{"compound": "S₂Ta", "system": "atomically thin sheet", "method": "LDA", "lattice parameter along the a axis [Å]": 3.307, "mean NN distance [Å]": 2.447, "separation of the outermost nuclei along the surface normal [Å]": 3.060, "shortest Ta nearest-neighbour distance [Å]": 2.447, "distance from Ta to its farthest first-shell neighbor [Å]": 2.447}
{"compound": "Co₅HfLa₃O₁₄", "space_group": "P1, #1", "method": "PBE+U", "lattice parameter along the a axis [Å]": 5.212, "b [Å]": 8.231, "c-axis lattice parameter [Å]": 8.268}
{"compound": "Hg2ClI", "space_group": "I4mm", "system": "+1% uniaxial strain along [110]", "method": "r2SCAN+D3(BJ)", "lattice parameter along the a axis [Å]": 4.778, "c-axis lattice parameter [Å]": 11.31, "density ρ [g/cc]": 7.247, "mean NN distance [Å]": 2.565, "shortest I nearest-neighbour distance [Å]": 2.722, "distance from I to its farthest first-shell neighbor [Å]": 2.722}
{"compound": "Fe₂Mn", "space_group": "C2/m, #12", "system": "+0.75% biaxial strain parallel to (001)", "method": "PBEsol", "lattice parameter along the a axis [Å]": 7.773, "b [Å]": 3.467, "c-axis lattice parameter [Å]": 2.443, "density ρ [g/cc]": 8.817, "mean NN distance [Å]": 2.426, "shortest Fe nearest-neighbour distance [Å]": 2.417}
{"compound": "KLiTe", "space_group": "P4/nmm, #129", "system": "+2% biaxial strain parallel to (001)", "measured": "unstrained KLiTe (P4/nmm): a = 4.839 Å (Guinier X-ray powder diffraction)", "method": "PBE", "lattice parameter along the a axis [Å]": 4.940, "c-axis lattice parameter [Å]": 7.627, "density ρ [g/cc]": 3.098, "mean NN distance [Å]": 3.105, "shortest K nearest-neighbour distance [Å]": 3.537, "distance from K to its farthest first-shell neighbor [Å]": 3.643}
{"compound": "Ga₃In₂N₅", "space_group": "R3m, #160", "method": "PBEsol", "lattice parameter along the a axis [Å]": 3.313, "c-axis lattice parameter [Å]": 40.97, "density ρ [g/cc]": 6.508, "mean NN distance [Å]": 1.991, "shortest In nearest-neighbour distance [Å]": 2.095, "distance from In to its farthest first-shell neighbor [Å]": 2.169}
{"compound": "CaLi₄MgSi₂", "space_group": "R3m, #160", "system": "+2% biaxial strain parallel to (0001)", "method": "PBEsol", "lattice parameter along the a axis [Å]": 4.578, "c-axis lattice parameter [Å]": 23.44, "density ρ [g/cc]": 1.736, "mean NN distance [Å]": 2.747, "shortest Ca nearest-neighbour distance [Å]": 2.868, "distance from Ca to its farthest first-shell neighbor [Å]": 3.299}
{"compound": "Hf₂N₄RuTi", "space_group": "Pmmm, #47", "system": "at a pressure of 4 GPa", "method": "PBE", "lattice parameter along the a axis [Å]": 3.149, "b [Å]": 4.423, "c-axis lattice parameter [Å]": 6.140, "density ρ [g/cc]": 10.91, "mean NN distance [Å]": 2.177, "shortest Hf nearest-neighbour distance [Å]": 2.176}
{"compound": "CaO₆SrTi₂", "space_group": "Amm2, #38", "system": "-3% biaxial strain parallel to (001)", "method": "r²SCAN", "lattice parameter along the a axis [Å]": 7.502, "b [Å]": 5.331, "c-axis lattice parameter [Å]": 5.673, "density ρ [g/cc]": 4.676, "mean NN distance [Å]": 1.991, "shortest Ti nearest-neighbour distance [Å]": 1.843}
{"compound": "CLaRe₂Si", "space_group": "Cmcm, #63", "method": "PBE", "lattice parameter along the a axis [Å]": 4.085, "b [Å]": 11.00, "c-axis lattice parameter [Å]": 7.382, "density ρ [g/cc]": 11.04, "mean NN distance [Å]": 2.248}
{"compound": "KNdO₄V", "space_group": "Pbcm, #57", "method": "PBE+U", "lattice parameter along the a axis [Å]": 12.97, "b [Å]": 5.555, "c-axis lattice parameter [Å]": 5.510}
{"compound": "Co₁₁Ni₆Y₂", "space_group": "R3̄m, #166", "method": "PBE", "lattice parameter along the a axis [Å]": 8.329, "c-axis lattice parameter [Å]": 11.95}
{"compound": "AsB₂Sb", "space_group": "P3m1, #156", "system": "-0.8% biaxial strain parallel to (0001)", "method": "PBE", "lattice parameter along the a axis [Å]": 3.524, "c-axis lattice parameter [Å]": 5.888, "density ρ [g/cc]": 5.725, "mean NN distance [Å]": 2.129, "shortest As nearest-neighbour distance [Å]": 2.086, "distance from As to its farthest first-shell neighbor [Å]": 2.144}
{"compound": "GaAl2P3", "space_group": "Cc", "method": "PBE", "lattice parameter along the a axis [Å]": 6.744, "b [Å]": 11.68, "c-axis lattice parameter [Å]": 6.744, "density ρ [g/cc]": 2.873, "mean NN distance [Å]": 2.383, "β angle of the conventional unit cell [°]": 109.5}
{"compound": "La2Y2Lu2O9", "space_group": "P3m1", "system": "-1.2% uniaxial strain along [0001]", "method": "r²SCAN", "lattice parameter along the a axis [Å]": 3.738, "c-axis lattice parameter [Å]": 17.50, "density ρ [g/cc]": 7.445, "mean NN distance [Å]": 2.299, "shortest La nearest-neighbour distance [Å]": 2.277, "distance from La to its farthest first-shell neighbor [Å]": 2.693}
{"compound": "O₈Ta₃V", "space_group": "P2/m, #10", "system": "-1% biaxial strain parallel to (001)", "method": "PBE", "lattice parameter along the a axis [Å]": 4.786, "b [Å]": 2.970, "c-axis lattice parameter [Å]": 9.825, "density ρ [g/cc]": 8.584, "mean NN distance [Å]": 1.989, "shortest Ta nearest-neighbour distance [Å]": 1.911}
{"compound": "Sn3GeSi2N8", "space_group": "Pm", "system": "-1.5% uniaxial strain along [010]", "method": "PBE", "lattice parameter along the a axis [Å]": 8.336, "b [Å]": 3.156, "c-axis lattice parameter [Å]": 8.370, "density ρ [g/cc]": 5.173, "mean NN distance [Å]": 1.851, "shortest N nearest-neighbour distance [Å]": 1.733}
{"compound": "CN₃Ta₂W₂", "space_group": "Imm2, #44", "system": "+1.2% uniaxial strain parallel to [100]", "method": "r²SCAN", "lattice parameter along the a axis [Å]": 2.968, "b [Å]": 11.42, "c-axis lattice parameter [Å]": 5.042, "density ρ [g/cc]": 15.23, "mean NN distance [Å]": 2.195, "shortest C nearest-neighbour distance [Å]": 2.180}
{"compound": "MoReSe₄", "space_group": "P6̄m2, #187", "system": "at a pressure of 1.5 GPa", "method": "rev-vdW-DF2", "lattice parameter along the a axis [Å]": 3.272, "c-axis lattice parameter [Å]": 12.67, "density ρ [g/cc]": 8.453, "mean NN distance [Å]": 2.533, "shortest Se nearest-neighbour distance [Å]": 2.533, "distance from Se to its farthest first-shell neighbor [Å]": 2.533}
{"compound": "HfN₄Nb₂V", "space_group": "P2/m, #10", "system": "-0.8% biaxial strain parallel to (100)", "method": "LDA", "lattice parameter along the a axis [Å]": 5.290, "b [Å]": 3.034, "c-axis lattice parameter [Å]": 5.282, "density ρ [g/cc]": 9.775, "mean NN distance [Å]": 2.127, "shortest Hf nearest-neighbour distance [Å]": 2.155}
{"compound": "Zn2HfSnO6", "space_group": "R3", "method": "PBE", "lattice parameter along the a axis [Å]": 5.340, "c-axis lattice parameter [Å]": 14.41, "density ρ [g/cc]": 7.335, "mean NN distance [Å]": 2.005, "shortest Sn nearest-neighbour distance [Å]": 2.081, "distance from Sn to its farthest first-shell neighbor [Å]": 2.107}
{"compound": "CGa₂O", "space_group": "P3m1, #156", "system": "at a pressure of 10 GPa", "method": "PBE", "lattice parameter along the a axis [Å]": 3.275, "c-axis lattice parameter [Å]": 5.160, "density ρ [g/cc]": 5.801, "mean NN distance [Å]": 1.953, "shortest Ga nearest-neighbour distance [Å]": 1.923, "distance from Ga to its farthest first-shell neighbor [Å]": 2.080}
{"compound": "NbO₆RuSr₂", "space_group": "P4/mmm, #123", "method": "PBE", "lattice parameter along the a axis [Å]": 4.032, "c-axis lattice parameter [Å]": 7.976, "density ρ [g/cc]": 5.958, "mean NN distance [Å]": 2.137}
{"compound": "SiTi", "space_group": "Cmmm, #65", "measured": "SiTi (Pnma): density 4.21 g/cm³ (X-ray)", "method": "PBEsol", "lattice parameter along the a axis [Å]": 3.631, "b [Å]": 4.101, "c-axis lattice parameter [Å]": 3.787, "density ρ [g/cc]": 4.474, "mean NN distance [Å]": 2.623, "shortest Si nearest-neighbour distance [Å]": 2.623}
{"compound": "S₅Te₃W₄", "space_group": "Pm, #6", "system": "at a pressure of 1 GPa", "method": "PBE+D3(BJ)", "lattice parameter along the a axis [Å]": 5.635, "b [Å]": 3.263, "c-axis lattice parameter [Å]": 12.75, "density ρ [g/cc]": 9.057, "mean NN distance [Å]": 2.486, "shortest W nearest-neighbour distance [Å]": 2.387}
{"compound": "CuS₂Sc", "space_group": "P3m1, #156", "system": "-1.6% uniaxial strain parallel to [0001]", "measured": "unstrained CuS2Sc (trigonal, P3m1): a = 3.729, c = 6.099 Å", "method": "PBEsol", "lattice parameter along the a axis [Å]": 3.719, "c-axis lattice parameter [Å]": 5.822, "density ρ [g/cc]": 4.111, "mean NN distance [Å]": 2.316, "shortest S nearest-neighbour distance [Å]": 2.234, "distance from S to its farthest first-shell neighbor [Å]": 2.522}
{"compound": "Si₄Ti₃Zr", "space_group": "Pm, #6", "method": "PBE", "lattice parameter along the a axis [Å]": 5.099, "b [Å]": 3.688, "c-axis lattice parameter [Å]": 6.674, "density ρ [g/cc]": 4.594, "mean NN distance [Å]": 2.518, "β angle of the conventional unit cell [°]": 90.61}
{"compound": "B₂CoFe", "space_group": "Pmn2₁, #31", "method": "PBEsol", "lattice parameter along the a axis [Å]": 2.987, "b [Å]": 5.242, "c-axis lattice parameter [Å]": 3.932, "density ρ [g/cc]": 7.357, "mean NN distance [Å]": 1.954, "shortest B nearest-neighbour distance [Å]": 1.812}
{"compound": "H₆LaO₆Y", "space_group": "P6̄, #174", "system": "-1.2% biaxial strain parallel to (0001)", "method": "r²SCAN", "lattice parameter along the a axis [Å]": 6.336, "c-axis lattice parameter [Å]": 3.707, "density ρ [g/cc]": 4.250, "mean NN distance [Å]": 1.180, "shortest La nearest-neighbour distance [Å]": 2.510, "distance from La to its farthest first-shell neighbor [Å]": 2.554}
{"compound": "N₃Nb₂Ta", "space_group": "P6̄m2, #187", "method": "PBE", "lattice parameter along the a axis [Å]": 2.958, "c-axis lattice parameter [Å]": 8.665, "density ρ [g/cc]": 10.34, "mean NN distance [Å]": 2.233}
{"compound": "Cs2Pb2Cl3Br3", "space_group": "P4mm", "system": "at 2 GPa", "method": "PBEsol", "lattice parameter along the a axis [Å]": 5.580, "c-axis lattice parameter [Å]": 11.35, "density ρ [g/cc]": 4.825, "mean NN distance [Å]": 2.976, "shortest Cs nearest-neighbour distance [Å]": 3.671, "distance from Cs to its farthest first-shell neighbor [Å]": 3.959}
{"compound": "Zn2SSe", "space_group": "P3m1", "system": "-2.4% biaxial strain in the (0001) plane", "method": "r²SCAN", "lattice parameter along the a axis [Å]": 3.811, "c-axis lattice parameter [Å]": 25.95, "density ρ [g/cc]": 4.920, "mean NN distance [Å]": 2.352, "shortest Se nearest-neighbour distance [Å]": 2.395, "distance from Se to its farthest first-shell neighbor [Å]": 2.445}